DFT results

According to PBEsol, MgInB2C2 in Pmm2, no. 25 has a formation energy from the elements of 0.32 eV/atom.
At the MACE-MPA-0 (machine-learned potential) level, bixbyite-type aluminium oxide shows a formation energy from the elements of -3.15 eV/atom. Experimentally, Al2O3 (α, R-3c) has a formation enthalpy of -1669.8 kJ/mol (298 K).
At the rev-vdW-DF2 level, VSnSe4 in P2/m, no. 10 (remark: doubtful: it includes the strain energy of another functional's geometry) shows a formation energy from the elements of -0.45 eV/atom.
According to PET-OMat-S (machine-learned potential), MoCu in P4/nmm, no. 129 has a formation energy from the elements of 0.24 eV/atom.
According to PET-MAD-S 1.6 (machine-learned potential), wurtzite ZnO in P63mc (+1.5% shear strain between [11-20] and [0001]) has a strain energy per atom of 0.319 meV per atom and a tangential stress of 0.566 GPa.
At the LDA level, tellurium (Te) in Pm-3m, no. 221 (R-3m symmetry prior to optimization) shows an atomic volume of 30.8 Å^3/atom. In the lab, Te (P3121) shows a volume of 33.94 Å³/atom (diffraction).
According to PBEsol, Zn2LaSbO6 in R-3, no. 148 has a theoretical min. direct gap of 2.764 eV.
According to PBEsol, Ru2GeSi in P21/m, no. 11 has an atomic volume of 13.9 Å^3/atom.
According to LDA, AlB7P8 in Imm2 has an electron band mass of 0.34 mₑ.
According to LAK, In2O2Te in I4/mmm, no. 139 has a formation energy from the elements of -1.15 eV/atom.
At the Stillinger-Weber (force field) level, Hg4Zn4S3Te5 in P3m1, no. 156 shows a frequency of the lowest Γ-point optical mode (negative values denote imaginary frequencies) of 18.36 cm⁻¹.
At the MACE-MPA-0 (machine-learned potential) level, InAlSn2O6 in R3, no. 146 shows a bulk modulus K of 139 GPa.
According to PBE, MnCoNi2 in F-43m, no. 216 has an atomic volume of 11.6 Å^3/atom.
According to PBEsol, Al3NO3 in R-3m, no. 166 has an atomic volume of 9.1 Å^3/atom.
At the GFN1-xTB (tight binding) level, wurtzite indium(III) phosphide shows an atomic volume of 26.7 Å^3/atom. Measurements on InP (F-43m) find a volume of 25.27 Å³/atom (diffraction).
At the PBE level, MgPdO2 in Pmna, no. 53 shows a formation energy from the elements of -1.51 eV/atom.